Calculated properties

## monoclinic TiAuLi₂N₃ (C2/m, No. 12)
r2SCAN+D4 results
volume: 11 A^3/atom

## monoclinic Th₂BeO₅ (Cm, No. 8)
HSE06 results
ΔE_f: -3.5 eV/atom

## PbF2 (P-62m)
r2SCAN, of the electrons alone, at long wavelengths results
RI: 1.900
birefringence δ: 0.011
lab value: PbF2 (Fm-3m): refractive index = 1.7611 (at 632.8 nm, 293 K, prism refractometer)

## CdZnOF2 (C2)
rev-vdW-DF2 results
ΔE_f: -1.9 eV/atom

## tetragonal Ti₂AlN₃ (I4/mmm, No. 139)
PBEsol results
e-ph-limited resistivity at room temperature, minimised over current direction: 12.52 uOhm cm
resistivity anisotropy ρ_max/ρ_min: 5.36
phonon-limited electrical resistivity at 77 K from the Ziman formula: 0.92 uOhm cm
temperature coefficient of the phonon-limited resistivity at room temperature: 0.46 % per K
Drude transport lifetime τ_tr at room temperature: 8.6 fs
DFT-PBEsol intraband plasma frequency: 5.77 eV

## triclinic LuBaNaF₆ (P1, No. 1)
r²SCAN results
volumetric mass density: 4.64 g/cm3
crystal binding energy relative to isolated atoms: 5.33 eV/atom

## rhombohedral Zn₂Ir₂Li (R3̄m, No. 166)
r2SCAN+rVV10 results
volumetric mass density: 12.77 g/cm3
energy above the lowest-energy combination of other phases: 189 meV atom⁻¹
crystal binding energy relative to isolated atoms: 4.13 eV/atom
DOS at the Fermi level: 0.60 per eV per atom

## cubic GaRu₂Pa (Fm3̄m, No. 225)
r²SCAN results
transport spin polarisation P_t (negative for minority spin): 0.0 %
ħω_p (minimum over directions): 2.03 eV
maximum plasma frequency over all directions: 2.03 eV
ρλ: 44.2 10⁻¹⁶ Ω m²
(ρλ)_min (best transport axis): 44.2 10⁻¹⁶ Ω m²
resistivity × electron MFP, worst axis: 44.2 10⁻¹⁶ Ω m²

## trigonal HfCs₂F₆ (P3̄m1, No. 164)
r2SCAN+rVV10 results
ΔE_f: -3.8 eV/atom

## orthorhombic Sr₃ClF₅ (Amm2, No. 38)
r²SCAN results
volume: 16 A^3/atom

## tetragonal CoThSi (P4/nmm, No. 129)
r²SCAN results
net magnetization: 0.4 μ_B/atom

## triclinic GeBr₅Cl (P1, No. 1)
rev-vdW-DF2 results
ΔE_f: -0.4 eV/atom